Simulation summary

PbY2Te4 (space group P2/m) by hybrid DFT (HSE06) => theoretical band gap 1.75 eV
Y3AlS6 (space group Cmc21) by hybrid DFT (HSE06) => theoretical band gap 3.19 eV
Ag2 Cd1 Ge1 Se2 Te2 (space group C2, #5) by hybrid DFT (HSE06) => theoretical band gap 0.80 eV
Ba2 In1 O6 Sb1 (space group Fm$\bar{3}$m, #225), start: r²SCAN by GW (G₀W₀@r2SCAN) => theoretical band gap 3.09 eV
Gd4 Na1 S5 (space group R$\bar{3}$m, #166) by hybrid DFT (HSE06) => theoretical band gap 0.00 eV
Bi2 Co1 Fe1 O6 (space group R3, #146) by hybrid DFT (HSE06) => theoretical band gap 2.96 eV
ordered In$_{0.5}$Al$_{0.5}$Se (space group I4/mcm, #140) by hybrid DFT (HSE06) => theoretical band gap 0.00 eV
Na2 S2 Sn1 (space group Pbcn, #60) by hybrid DFT (HSE06) => theoretical band gap 2.89 eV
Mg1 O4 Te1 (space group P2$_{1}$/c, #14) by hybrid DFT (HSE06) => theoretical band gap 3.30 eV
PbPdBr6 (space group C2/c) by DFT (r2SCAN) => theoretical band gap 1.06 eV
GaAsS3 (space group Cmc21) by HSE06+D3 => theoretical band gap 1.31 eV
Si1 Sr2 (space group Pnma, #62) by HSE06+D3 => theoretical band gap 0.70 eV
C2 Cr1 Ti1 (space group P6$_{3}$/mmc, #194) by DFT (PBEsol) => theoretical band gap 0.00 eV
Ag1 Ba2 O6 Te1 (space group I4/m, #87) by hybrid DFT (HSE06) => theoretical band gap 1.51 eV
Cu1 Ga1 Mn1 Se3 (space group Cm, #8) by hybrid DFT (HSE06) => theoretical band gap 1.43 eV
cubic Y$_{2}$O$_{3}$ (space group Ia$\bar{3}$, #206) by hybrid DFT (HSE06) => theoretical band gap 5.69 eV [measured: band gap = 5.6 eV (approximate value)]
cubic perovskite KPaO$_{3}$ by hybrid DFT (HSE06) => theoretical band gap 5.02 eV
Ca3 F2 Nb4 O12 (space group R$\bar{3}$m, #166) by hybrid DFT (HSE06) => theoretical band gap 4.21 eV
Cd2TeSe (space group P-4m2) by r2SCAN+rVV10 => theoretical band gap 0.90 eV
Li7 O6 Ta1 (space group R3, #146) by r2SCANh => theoretical band gap 5.94 eV
Hf1 Mg1 N2 (space group I4$_{1}$/amd, #141) by hybrid DFT (HSE06) => theoretical band gap 1.76 eV
ordered ZnSe$_{0.25}$S$_{0.75}$ (space group I$\bar{4}$2m, #121) by DFT (r2SCAN) => theoretical band gap 2.45 eV
Co1 Te4 Ti2 (space group C2/m, #12) by DFT (r2SCAN) => theoretical band gap 0.00 eV
Mg1 O5 Te2 (space group Pbcn, #60), start: r²SCAN by GW (G₀W₀@r2SCAN) => theoretical band gap 4.14 eV
paralaurionite (Pb(OH)Cl) by hybrid DFT (HSE06) => theoretical band gap 3.82 eV
La1 N3 V1 (space group P1, #1) by DD-r2SCANH with spin-orbit coupling => theoretical band gap 1.46 eV
CdSb2S4 (space group C2/m) by hybrid DFT (HSE06) => theoretical band gap 2.21 eV
Ge2 O7 Sc2 (space group P2$_{1}$/c, #14) by G0W0 with spin-orbit coupling => theoretical band gap 6.97 eV
MgZn2As2 (space group P-3m1) by hybrid DFT (HSE06) => theoretical band gap 0.68 eV
Al2 C1 S1 (space group I$\bar{4}$2d, #122) by DD-r2SCANH => theoretical band gap 2.99 eV
low-cristobalite GaPO$_{4}$ by hybrid DFT (HSE06) => theoretical band gap 6.59 eV [measured: GaPO4 (P3121): band gap = 7.1 eV]
Cu2MgSiSe2S2 (space group C2) by hybrid DFT (HSE06) => theoretical band gap 2.49 eV